Q: What does hybrid DFT (HSE06) give for HgGa4Sb4Te (R3m)?
A: The calculated band-gap energy is 0.46 eV.

Q: What does GLLB-SC give for Rb2ZnO2 (Ibam)?
A: The calculated GLLB-SC direct–fundamental gap difference is 0.00 eV.

Q: What does DFT (r2SCAN) give for MgNbPt2 (Fm-3m)?
A: The magnetic moment per atom is 0.00 μB/atom.

Q: What does hybrid DFT (HSE06) give for TiNb2O7 (P1)?
A: The calculated minimum vertical gap between the valence and conduction bands is 3.64 eV and the calculated band gap with SOC is 3.63 eV.

Task: estimate the DFT (r2SCAN) result for Pd3Ga (I4/mmm).
Answer: magnetic moment per atom 0.00 μB/atom

Q: What does DFT (r2SCAN) give for Ca2RuSi2 (C2/m)?
A: The lowest antisite pair formation energy is 2.36 eV.

Q: What does DFT (r2SCAN) give for a Sc2TcSi2(221) slab (P4/mbm)?
A: The surface energy γ is 2.03 J/m^2.

Task: estimate the r²SCAN+rVV10 result for O in an interstitial position in Cd3Se2S (Cc).
Answer: single-atom oxygen binding energy in the host -0.03 eV, relaxation volume of one O interstitial 12.2 Å³ and difference in total cell magnetic moment (with minus without one interstitial O atom) 0.00 μB

Q: What does r²SCANh give for Na15Ba12MoAs16 (P1) (remark: the magnetic order is undecided)?
A: The magnetic moment per atom is 0.02 μB/atom.

Q: What does hybrid DFT (HSE06) give for La6WO12 (R-3)?
A: The magnetic moment per atom is 0.00 μB/atom.

Task: estimate the r²SCAN+rVV10 result for Y5Te7 (C2/m).
Answer: surface energy weighted by Wulff facet area fractions 0.52 J/m^2, percentage of total facet area from the dominant form in the equilibrium morphology 54 %, equilibrium crystal shape (ECS) flatness 1.09, elongation of the equilibrium morphology 1.15, Wulff crystal sphericity 0.85 and ΔE_f (5 nm particle) -1.519 eV atom⁻¹

Task: estimate the r²SCAN+rVV10 result for a SiTe(0001) slab (P-3m1).
Answer: surface energy γ 0.07 J/m^2

Q: What does G₀W₀@r²SCAN give for orthorhombic MgSiN2 (Pna21)?
A: The calculated min. direct gap (G0W0, incl. SOC) is 6.73 eV and the calculated energy of the minimum direct gap above E_g in G₀W₀ with SO coupling is 0.45 eV.

Q: What does hybrid DFT (HSE06) give for CsYF4 (Cmcm)?
A: The calculated band-gap energy is 8.35 eV.

Task: estimate the r²SCAN+rVV10 result for CaMg2Pt (Cmcm).
Answer: theoretical density 5.26 g/cm^3, E_compound − E_competing phases 5 meV atom⁻¹, atomization energy per atom 3.64 eV atom⁻¹ and DOS(E_F) 0.55 per eV per atom

Task: estimate the DFT (r2SCAN) result for CsIrO4 (I41/a).
Answer: calculated band-gap energy 1.10 eV

Task: estimate the a search for hops corrected in HSE06 (with a learned potential, which alone relaxed some or all structures) result for Gd3InO6 (Ia-3) (ion: H, by: interstitial, directions: 3).
Answer: 3D migration barrier of interstitial H (HSE06) 0.751 eV

Q: What does the study of adsorption in HSE06+D4 (starting from r²SCAN+rVV10's structures) give for an Ag3BiSe4(001) slab (C2/m)?
A: The energy change on sulfur adsorption using the HSE06 hybrid functional with Grimme's D4 dispersion is -0.11 eV.

Task: estimate the DFT (r2SCAN) result for the (100) surface of SrYScTe4 (Pnma).
Answer: surface energy γ 0.37 J/m^2

Q: What does RPBE give for Hf4Al3 (P6/mmm)?
A: The E_ad of H using RPBE is -0.85 eV.

Q: What does DFT (r2SCAN) give for ScPd7Ge2 (I4/mmm)?
A: The volume per atom is 16.1 Å³/atom.

Q: What does r²SCAN+rVV10 give for Y2SnTe (P4/mmm)?
A: The K_0 is 63 GPa.

Task: estimate the the study of a defect (r²SCAN+rVV10, against HSE06's band edges) result for interstitial Bi in Ba2CaBi2 (Cmc21).
Answer: defect formation energy at mid-gap under the most favorable growth conditions 1.75 eV and ΔE_f of the interstitial (E_F at mid-gap, μ of the pure element) 0.32 eV

Task: estimate the rev-vdW-DF2 result for the (0001) surface of 1T-TaS2 (P-3m1).
Answer: work function 5.33 eV
In the lab, TaS2 (P-3m1) shows a work function of 5.2 eV.